{"formula": "CsLu7S11", "sg": "Cmce", "xc": "rev-vdW-DF2", "E_f [eV atom⁻¹]": -2.1}
{"formula": "ThSi2", "sg": "P6/mmm", "xc": "r2SCAN, corrected for spin-orbit coupling", "E_f [eV atom⁻¹]": -0.6, "measured": "formation enthalpy -174.1 kJ/mol, or -0.6015 eV/atom (hexagonal, 298 K)"}
{"formula": "YAP (YAlO3)", "xc": "hybrid DFT (HSE06)", "E_f [eV atom⁻¹]": -3.5, "measured": "formation enthalpy -1813.4 kJ/mol (perovskite, 298 K)"}
{"formula": "rock-salt CsF", "xc": "PET-OMATPES (a learned potential that was trained on r2SCAN), at its own relaxed structure and not DFT's", "E_f [eV atom⁻¹]": -2.9, "measured": "formation enthalpy -127 kcal/mol (rock salt)"}
{"formula": "Bi4Si3O12", "sg": "I-43d", "xc": "r2SCAN, corrected for spin-orbit coupling", "E_f [eV atom⁻¹]": -2.1}
{"formula": "NaCl-type KH", "xc": "r2SCAN0", "E_f [eV atom⁻¹]": -0.3, "measured": "formation enthalpy -58 kJ/mol, or -0.301 eV/atom (cubic)"}
{"formula": "Sm2Mn3Sb4S12", "sg": "C2/m", "xc": "optB86b-vdW", "E_f [eV atom⁻¹]": -0.9}
{"formula": "Nd3Ga3Ge2O10S3", "sg": "P-62c", "xc": "LAK", "E_f [eV atom⁻¹]": -2.4}
{"formula": "Cs2ZnGe3S8", "sg": "P21/c", "xc": "HSE06+D3", "remark": "it relaxed far from the starting structure", "E_f [eV atom⁻¹]": -0.9}
{"formula": "Sc3CrO6", "sg": "R-3", "xc": "r2SCAN+D4", "E_f [eV atom⁻¹]": -3.6}
{"formula": "Ni2MnGa", "sg": "Fm-3m", "xc": "rVV10", "E_f [eV atom⁻¹]": -0.2, "measured": "formation enthalpy -119 kJ/mol, or -0.309 eV per atom (give or take 0.04, by high-temperature direct reaction calorimetry)"}
{"formula": "Na2In2GeSe6", "sg": "Cc", "xc": "PBE+D3", "E_f [eV atom⁻¹]": -0.7}